Computed values

C2H6Cd (P21/c), at 4 GPa by HSE06+D3(BJ) (remark: without LO-TO splitting) => highest phonon wavenumber at q = 0 (without LO–TO splitting) 3213 1/cm
BaVNiAs2 (I-4m2), 120° spin-spiral state by PBEsol => average distance from each atom to its closest neighbor 2.593 angstrom
Sc2Ru3Co (R-3m), uniaxial strain ∥ [0001]: -1% by LDA => magnetic moment 0.01 Bohr magnetons per atom
orthorhombic MnCoSi, uniaxial strain ∥ [010]: -1% by r²SCAN => length of lattice vector a 5.777 angstrom, lattice constant b 3.668 angstrom, c lattice constant 6.772 angstrom, theoretical density 6.570 g/cm^3, average distance from each atom to its closest neighbor 2.337 angstrom, shortest bond length from Si to its first coordination sphere 2.237 angstrom; vs experiment: MnCoSi (Pnma): a = 5.857, b = 3.688, c = 6.856 Å (diffraction, on the paper's own axes)
PdTe (Fm-3m) by PET-OMAD-S (machine-learned potential) => K_0 109 GPa
AuAlS2 (I-42d) by PBEsol => mean atomic volume 20.4 Å³ per atom
MoSi4C5 (R3m), +1% isotropic strain within the (0001) plane by r²SCAN => mean atomic volume 11.0 Å³ per atom
Ba3Tl2O6 (I4/mmm), same cell size and shape as Ba3In2O6 by r²SCAN => electronic DOS in a window of about ±0.4 eV centered on the Fermi energy 0.059 states/eV per atom
Sb2S3, sheet by TPSS => electron affinity (EA) 4.07 eV
Cs2CoSeSF (Cm), +2% uniaxial strain along [11-20], other dimensions held by HSE06 => calculated electronic band gap 1.91 eV
Nb2AlN (P63/mmc) by HSE06 => enthalpy of formation -0.82 eV per atom
PdNi2In (I-4m2) by WC => electronic DOS in a window of about ±0.2 eV centered on the Fermi energy 1.258 states/eV per atom, avg. Fermi velocity v_F 2.126 10⁵ m/s